brookite TiO2 (space group Pbca), +6.75% shear strain between [010] and [001] / B3LYP / calculated electronic band gap 4.33 eV; vs experiment: unstrained TiO2 (brookite, Pbca): band gap 3.2 eV
trigonal Br3 F1 H2 Sc2 (space group P3m1) / HSE06+D3 / calculated electronic band gap 4.02 eV
tetragonal Ag1 Cu2 Se4 Ti1 (space group I-42m), in the AgCu<sub>2</sub>SnSe<sub>4</sub> lattice / PBEsol+DMFT / calculated electronic band gap 0.00 eV
orthorhombic Cl2 F3 I1 Si1 (space group Cmce) / GW (G0W0 from PBEsol) / calculated electronic band gap 4.93 eV
AgAlTiS4 (space group C2) / HSEsol / calculated electronic band gap 2.02 eV
tetragonal Co1 Pd3 (space group P4/nmm) / DFT (LDA) / calculated electronic band gap 0.00 eV
monoclinic Cd2 Hg2 S2 Se3 Zn1 (space group Cm), (100)-plane biaxial strain: +2% / hybrid DFT (HSE06) / calculated electronic band gap 0.99 eV
β-vanadia, uniaxially strained by +3% along [010] / HSE06+D3(BJ) / calculated electronic band gap 2.69 eV; vs experiment: unstrained V2O5 (orthorhombic layered (Pmmn)): optical gap 2.3 eV (single crystal, 300 K, transmission EELS)
monoclinic Al1 Ca1 Ga1 Mg5 (space group C2/c) / r2SCAN+D3(BJ)-ATM / calculated electronic band gap 0.00 eV
WCo5 (space group Cmmm), +2.4% biaxial strain in the (001) plane, other dimensions held / DFT (r2SCAN) / calculated electronic band gap 0.00 eV
orthorhombic Hg1 Mg2 Se2 Te1 (space group Cmc2<sub>1</sub>) / PBE0 / calculated electronic band gap 2.84 eV
V9O17 (space group P-1), +1.5% biaxial strain in the (001) plane / hybrid DFT (HSE06) (remark: doubtful: the cells may differ in a second way, such as a distortion that only some of them made, so their differences needn't come from the stated change) / calculated electronic band gap 0.77 eV